First-principles data

Al$_{2}$Co [P4/mmm, #123] by r2SCAN+SOC → electronic DOS in a window of about ±0.4 eV centered on the Fermi energy 0.395 states/eV per atom
TaTi$_{5}$N$_{6}$ [C2/m, #12] by SevenNet-l3i5 (machine-learned potential) → G$_{Hill}$ 126.7 GPa, E$_{Hill}$ 332.6 GPa, Poisson's ratio from the Hill-averaged bulk and shear moduli 0.313, polycrystalline longitudinal sound velocity 8.087 km/s, speed of sound (shear waves, polycrystal) 4.221 km/s, Debye characteristic temperature from elastic data 656.6 K
alpha-OsP4 [P21/c], Mn substituting for Os, 1 in 6 by MACE-MPA-0 (machine-learned potential) → substitution energy E$_{sub}$ 0.7 eV
SnLaSe [I4/mmm, #139], (100)-oriented surface, slab thickness = 8.4 Å by HSE06 → computed bandgap energy 0.0 eV
C15 Co$_{2}$Ti [Fd$\bar{3}$m, #227], niobium substitutional on titanium (NbTi), 1 out of 8 by r2SCAN+rVV10 → electronic DOS in a window of about ±0.4 eV centered on the Fermi energy 1.322 states/eV per atom
Al$_{8}$Pt$_{3}$Ru$_{5}$ [Pm$\bar{3}$m, #221] by r2SCAN (remark: doubtful) → electronic DOS in a window of about ±0.4 eV centered on the Fermi energy 0.221 states/eV per atom
AlInGa6Te4Se4 [P1] by HSE06+D3 → mean atomic volume 29 A^3/atom
Al$_{2}$Ru$_{3}$Ti [P4/mmm, #123], neutral antisite ruthenium on the aluminum sublattice (RuAl), 24-site supercell by optB86b-vdW → electronic DOS in a window of about ±0.4 eV centered on the Fermi energy 0.625 states/eV per atom
ScRbSe$_{2}$O$_{6}$ [P6$_{3}$mc, #186] by HSE06 → computed widest gap in the density of states around E$_{F}$ 6.010 eV, computed energy gap between occupied and unoccupied states 6.010 eV; vs experiment: optical gap 4.9 eV (298 K, UV-vis diffuse reflectance)
AlTa$_{4}$B$_{10}$ [P6/mmm, #191] by PET-MAD-S 1.6 (machine-learned potential) → E$_{f}$ -0.6 eV/atom
Cr$_{3}$Mo$_{5}$N$_{8}$ [Pmm2, #25], neutral carbon interstitial ($\mathrm{C_{i}}$), 32-site supercell by PBEsol → electronic DOS in a window of about ±0.4 eV centered on the Fermi energy 0.506 states/eV per atom
ordered LaSe$_{1.5}$S$_{0.5}$ [Imm2, #44] by HSE06 → average nearest-neighbor distance for sulfur atoms 2.238 Å
BiMgCs [P4/nmm, #129], (100)-oriented surface, slab thickness = 12.5 Å by r2SCAN → ionization energy 3.2 eV
Al$_{3}$W$_{2}$Ge [Amm2, #38] by LDA → electronic DOS in a window of about ±0.4 eV centered on the Fermi energy 0.684 states/eV per atom
ordered W$_{0.5}$Mo$_{0.5}$Se$_{2}$ [P$\bar{6}$m2, #187], gallium substitutional on tungsten (GaW), 1 out of 4 by HSE06 → computed widest gap in the density of states around E$_{F}$ 0.524 eV, computed energy gap between occupied and unoccupied states 0.000 eV, maximum local spin moment 0.107 Bohr magnetons; vs experiment: W0.5Mo0.5Se2 (monolayer, P63/mmc): optical gap 1.65 eV (monolayer, 12 K, photoluminescence)
IrRu$_{2}$ [P$\bar{3}$m1, #164], (10$\bar{1}$0)-oriented surface, slab thickness = 7.0 Å by PBEsol → surface formation energy 3.2 J/m2
CuPd$_{3}$ [P6$_{3}$/mmc, #194], (0001)-oriented surface, slab thickness = 6.7 Å by r2SCAN (remark: doubtful) → electronic DOS in a window of about ±0.2 eV centered on the Fermi energy 1.354 states/eV per atom
LaOBr [P4/nmm], (101) surface, 14.3 Å film by HSEsol → ionization energy 5.0 eV
CuAuSi$_{2}$ [P2/m, #10], neutral antisite silicon on the gold sublattice (SiAu), 32-site supercell by PBEsol → electronic DOS in a window of about ±0.4 eV centered on the Fermi energy 0.249 states/eV per atom
InSnVBr6 [P312] by r2SCAN → unit-cell edge length a 7.112 Å, c-axis length 6.950 Å
Ti$_{2}$FeSi$_{2}$ [P4/mbm, #127], (100)-oriented surface, slab thickness = 12.0 Å by PBEsol → electron work function 4.2 eV
CuSr$_{2}$O$_{2}$Cl$_{2}$ [I4/mmm, #139], sulfur substitutional on chlorine (SCl), 1 out of 10 by HSEsol → electronic DOS in a window of about ±0.4 eV centered on the Fermi energy 0.106 states/eV per atom
CrB-type SrGe by r2SCAN → electronic DOS in a window of about ±0.2 eV centered on the Fermi energy 0.307 states/eV per atom, mean carrier speed at the Fermi energy 4.434 10⁵ m/s
Ge$_{6}$SSe$_{3}$Te$_{2}$ [P1, #1], neutral tellurium vacancy defect (VTe) (site 1 of 2), 36-site supercell by PBEsol → average outward breathing displacement of the defect's nearest neighbours -0.204 Å, max. displacement of host atoms 0.941 Å
ordered Sc$_{0.375}$Ga$_{0.375}$Al$_{0.25}$N [Cmm2, #35], cadmium substitutional on aluminum (CdAl) (site 2 of 2), 1 out of 4 by r2SCAN+rVV10 → total magnetization of the cell 1 Bohr magnetons, maximum local spin moment 0.260 Bohr magnetons
SeO$_{2}$ [Pmc2$_{1}$, #26], gallium substitutional on selenium (GaSe) (site 2 of 2), 1 out of 8 by HSE03 → computed energy gap between occupied and unoccupied states 2.906 eV, total magnetization of the cell 1 Bohr magnetons, maximum local spin moment 0.762 Bohr magnetons
PdPtMg$_{4}$Ge$_{2}$ [P$\bar{6}$m2, #187] by MS-B86bl → computed bandgap energy 0.0 eV
CrFe5Al4 [P4/mmm], (101) surface, 11.0 Å film by PBEsol (remark: doubtful) → average nearest-neighbor distance ⟨d$_{NN}$⟩ 2.387 Å, slab thickness between the outermost nuclei 10.46 Å, minimum nearest-neighbour distance 2.221 Å
ordered InP$_{0.5}$Sb$_{0.5}$ [P3m1, #156] by PBEsol → electronic DOS in a window of about ±0.4 eV centered on the Fermi energy 0.076 states/eV per atom
γ-PdCl$_{2}$ [P2$_{1}$/c, #14], two-dimensional (2D) nanosheet, 1L by rev-vdW-DF2 → computed bandgap energy 0.8 eV
Cu$_{5}$Pd$_{7}$ [C2/m, #12], (100)-oriented surface, slab thickness = 7.2 Å by HSE12s → computed bandgap energy 0.0 eV
NiMgSi [P4/nmm, #129], (100)-oriented surface, slab thickness = 7.7 Å by r2SCAN → surface formation energy 1.3 J/m2